| crystal | symmetry | system | method | remark | result | experiment |
|---|---|---|---|---|---|---|
| Au5Ni4Sn3 | P3m1, No. 156 | - | GGA-PBEsol | - | ρ 13.65 g cm⁻³; average distance from each atom to its closest neighbor 2.630 Å; length of lattice vector a 4.345 Å; cell parameter along the c axis 11.73 Å; mean first-shell distance at the Au site 2.942 Å | - |
| AsNb | I4_1md, No. 109 | - | PET-OMAD-S (machine-learned potential) | - | VRH shear modulus G 75.13 GPa; Young's modulus E in the Hill approximation 194.0 GPa; C11 242.4 GPa; C12 147.4 GPa; C13 109.9 GPa; C33 195.8 GPa | - |
| B2 RuTi | - | +3% uniaxial strain along [001] | GGA-PBEsol | - | atomic volume 14.3 Å³/atom | unstrained RuTi (Pm-3m): volume 14.42 Å³/atom (diffraction) |
| Mg2S3SeZn2 | P3m1, No. 156 | +2.4% biaxial strain in the (10-10) plane | GGA-PBEsol | - | cell parameter along the c axis 13.26 Å; ρ 3.327 g cm⁻³; average distance from each atom to its closest neighbor 2.398 Å; shortest Zn–neighbor distance in the first coordination shell 2.344 Å; maximum distance from Zn to its first-shell neighbors 2.401 Å; εzz (z normal to the (10-10) plane) -2.191 % | - |
| Fe3In | Pm-3m | on the lattice of Pt3In | rSCAN | - | magnetic moment 2.09 Bohr magnetons per atom | - |
| Au2Cu2SbSn | I4mm, No. 107 | - | GGA-PBEsol | - | length of lattice vector a 4.150 Å; cell parameter along the c axis 12.55 Å; ρ 11.70 g cm⁻³; average distance from each atom to its closest neighbor 2.668 Å | - |
| CsI8Rb | Pc, No. 7 | - | PET-MAD-S 1.6 (machine-learned potential) | - | VRH shear modulus G 3.59 GPa; Young's modulus E in the Hill approximation 9.23 GPa; Poisson's ratio (Hill) 0.284; longitudinal wave velocity of the polycrystalline aggregate 1.657 km s⁻¹; transverse elastic wave velocity in the polycrystal 0.910 km s⁻¹; Debye temperature from elastic wave velocities 83.57 K | - |
| C4CrTi2Zr | C2/m, No. 12 | - | GGA-PBEsol | - | calculated electronic band gap 0.00 eV | - |
| La2LuO6Sc | Pm, No. 6 | - | r²SCAN | doubtful: it includes the strain energy of another functional's geometry | ΔHf -3.75 eV atom⁻¹ | - |
| Co2Ru3Si10 | I4/mmm | - | GGA-PBEsol | - | ρ 5.619 g cm⁻³; average distance from each atom to its closest neighbor 2.356 Å; length of lattice vector a 3.724 Å; cell parameter along the c axis 29.92 Å; ⟨d⟩ from the Ru site to its 8 NNs 2.456 Å | - |
| KO6Ti2Y | P4/mmm, No. 123 | at 6 GPa | GGA-PBE | doubtful | mh* (harmonic average over directions) 1.156 m_e | - |
| LaScTa2O8 | C2 | on the lattice of LaYTa2O8 | GGA-PBE | doubtful | mh* (harmonic average over directions) 2.086 m_e | - |
| wurtzite GaN | P6_3mc, No. 186 | - | revPBE+D3 | - | lowest optical-branch frequency at the BZ center (negative for an imaginary mode) 129.8 1/cm | - |
| In3AlP2As2 | Cm | - | GGA-PBEsol | - | length of lattice vector a 13.74 Å; b-axis lattice constant 4.146 Å; cell parameter along the c axis 7.197 Å; ρ 4.797 g cm⁻³; average distance from each atom to its closest neighbor 2.485 Å; lattice parameter β (conventional cell) 100.1 deg | - |
| AlO3Sc | Cm, No. 8 | +0.75% biaxial strain in the (100) plane | GGA-PBEsol | - | length of lattice vector a 12.41 Å; b-axis lattice constant 3.133 Å; cell parameter along the c axis 5.958 Å; ρ 3.561 g cm⁻³; average distance from each atom to its closest neighbor 1.868 Å; shortest Al–neighbor distance in the first coordination shell 1.814 Å | unstrained AlO3Sc (perovskite, Pnma): density 4.28 g/cm³ |
| α-cristobalite O2Si | - | +1.5% biaxial strain in the (001) plane | GGA-PBEsol | - | one-third of the trace of the high-frequency dielectric tensor 2.210; direction-averaged n(0) 1.487; birefringence n∥ − n⊥ relative to the optic axis -0.006 | unstrained O2Si (P41212): electronic permittivity 2.2 (along c); unstrained O2Si (α-cristobalite, P41212): refractive index 1.484 (at 589.2 nm), size of the birefringence 0.003 (single crystal, average value for the natural mineral) |
| GeSi4Sn3 | Cm, No. 8 | +2% uniaxial strain along [100], other dimensions held | vdW-DF-cx | - | D(E) averaged from about 0.2 eV below to about 0.2 eV above EF 0.032 states/eV per atom | - |
| ClNRb4 | C2/m, No. 12 | -3.6% biaxial strain in the (001) plane, other dimensions held | GGA-PBEsol | - | calculated electronic band gap 0.00 eV | - |
| CuAu-ordered Ga2SbAs | P-4m2 | +1.5% biaxial strain in the (100) plane | r²SCAN | - | atomic volume 26.3 Å³/atom | - |
| CuHf | Cm, No. 8 | - | PET-OMAD-S (machine-learned potential) | - | ΔHf -0.14 eV atom⁻¹ | - |
| BiFe2O6Ti | R3, No. 146 | +4.5% biaxial strain in the (0001) plane, other dimensions held | GGA-PBE | - | magnetic moment 0.00 Bohr magnetons per atom | - |
| Mo12Pt2AgAl | P2/m | -2% biaxial strain in the (010) plane | MACE-MPA-0 (machine-learned potential) | - | E_strain 19.38 meV per atom; mean in-plane stress (negative in compression) -10.33 GPa | - |
| macedonite (O3PbTi) | - | -2% biaxial strain in the (110) plane | optB88-vdW | - | atomic volume 12.6 Å³/atom | unstrained O3PbTi (P4mm): volume 12.63 Å³/atom (diffraction) |
| AlAs2B | R3m, No. 160 | - | r2SCAN+D4 | - | atomic volume 18.1 Å³/atom | - |